Simulation summary

B₂NP [P4̄m2], -1.5% biaxial strain in the (001) plane; LDA; m_h* (harmonic average over directions): 0.298 m_0
6H-SiC [P63mc]; PBEsol; m_h* (harmonic average over directions): 0.624 m_0; vs experiment: hole mass = 1 m_e (6H, p-type, Hall measurements)
hexagonal zinc sulfide, at 5 GPa; PBEsol; m_h* (harmonic average over directions): 0.449 m_0; Voigt–Reuss–Hill shear modulus: 32.63 GPa; VRH Young's modulus: 88.26 GPa; C11: 145.3 GPa; C12: 81.81 GPa; vs experiment: ZnS (P63mc) at ambient pressure: hole mass = 0.49 m_e (in the basal plane, top), shear modulus = 33.3 GPa (single crystal), Young's modulus = 87.3 GPa (single crystal), C12 = 66.3 GPa; ZnS (wurtzite (2H), P63mc) at ambient pressure: C11 = 124 GPa (single crystal, 298 K)
B₃N₂P [I4̄m2], on the lattice of B3N2As; PBEsol (remark: doubtful); m_h* (harmonic average over directions): 0.294 m_0